Computed values

| formula | space group | system | measured | theory | remark | result |
|---|---|---|---|---|---|---|
| In6SbBi5 | Pmm2 | +1% (001) biaxial strain | - | PBE | - | longest distance from In to its first shell of neighbours 3.932 Å; strain normal to the (001) plane -1.299 % |
| WMoO4 | P-6m2 | uniaxial strain ε = -0.5% along [1-100] | - | PBE+D3(BJ) | - | mean transverse strain 0.117 % |
| HfZrGeSiO8 | I-4 | - | - | RPBE | - | volume 10.6 Å³/atom |
| ZnSc2O4 spinel | - | +2% (001) biaxial strain, out-of-plane dimension fixed | - | B3LYP | - | calculated smallest direct gap 5.069 eV |
| Be3CdS3Se | R3m | - | - | r2SCAN | - | volume 17.5 Å³/atom |
| Cr2WMoN4 | P3m1 | P3m1 order with 14% unlike pairs | - | LDA | - | density of states within about 0.4 eV of the Fermi level 0.609 states/eV per atom |
| Y2SbTe2S | P-3m1 | - | - | PBE | - | volume 27.8 Å³/atom |
| Ga3B2As5 | R3m | - | - | PBEsol | - | energy of formation -0.01 eV/atom |
| KScZr2O6 | P4/mmm | - | - | HSE06 | - | calculated band gap 3.03 eV |
| PtPdFe2 | P4mm | - | - | LDA | - | calculated band gap 0.00 eV |
| YAlN2 | C2 | - | - | PET-OMat-S (machine-learned potential) | - | energy of formation -1.36 eV/atom |
| β-CuCl | - | - | CuCl (F-43m): Young's modulus 24.8 GPa; CuCl (zincblende, F-43m): shear modulus 8.78 GPa (Hill average from single-crystal stiffnesses, ultrasonic pulse) | PBE+D3(BJ) | - | shear modulus (Hill average) 8.26 GPa; Young's modulus (Hill average) 23.63 GPa; elastic constant C11 64.13 GPa; elastic constant C12 50.32 GPa; elastic constant C13 51.44 GPa |
| AuCu9Ga2 | P3m1 | -0.8% biaxial strain in the (0001) plane | - | PBE | - | volume 13.4 Å³/atom |
| MgLa6Zn | P4/mmm | - | - | PBEsol | - | density 6.369 g/cm³; mean distance to the nearest neighbour 3.443 Å; lattice constant a 4.938 Å; lattice constant c 9.873 Å; mean distance from the Zn site to its 12 nearest neighbours 3.448 Å |
| Si2GeO6 | C222 | - | - | r2SCAN | - | energy of formation -2.60 eV/atom |
| Ge2Sb2O5 | P-3m1 | - | - | rVV10 | - | calculated band gap 0.00 eV |
| LiCo6P4 | P-6m2 | - | - | PBE | - | lattice constant a 6.535 Å; lattice constant c 3.330 Å; density 6.532 g/cm³; mean distance to the nearest neighbour 2.259 Å; shortest distance from Co to its first shell of neighbours 2.176 Å; longest distance from Co to its first shell of neighbours 2.617 Å |
| InAlSb2 | P-4m2 | -2.25% (001) biaxial strain, out-of-plane dimension fixed | - | PET-MAD-S 1.6 (machine-learned potential) | without LO-TO splitting | top optical phonon 324 cm-1 |
| HfPtSi | Pnma | - | volume 15.91 Å³/atom (diffraction) | PET-OMat-S (machine-learned potential) | - | volume 16.2 Å³/atom |
| Ga3AlN4 | Cm | +3% uniaxial strain along [001] | - | PBEsol | - | longest distance from Ga to its first shell of neighbours 1.978 Å; mean transverse strain -0.701 % |
| Cs2TiCl6 | Fm-3m | at p = 2 GPa | Cs2TiCl6 (Fm-3m): optical gap 2.54 eV (film, optical absorption onset) | HSE06 | - | calculated band gap 3.56 eV |
| Ga5AlP5As | Cm | +0.5% (001) biaxial strain | - | MACE-MPA-0 (machine-learned potential) | - | volume 21.3 Å³/atom |
| Pb2SnHfO6 | R3m | uniaxial strain ε = -3% along [11-20] | - | PBEsol | - | mean electron mass 0.35 m_e |
| LaY3O6 | R3 | +2.4% biaxial strain in the (0001) plane | - | PET-OMat-S (machine-learned potential) | - | energy relative to the unstrained cell 14.84 meV/atom; mean in-plane stress, positive in tension 6.465 GPa |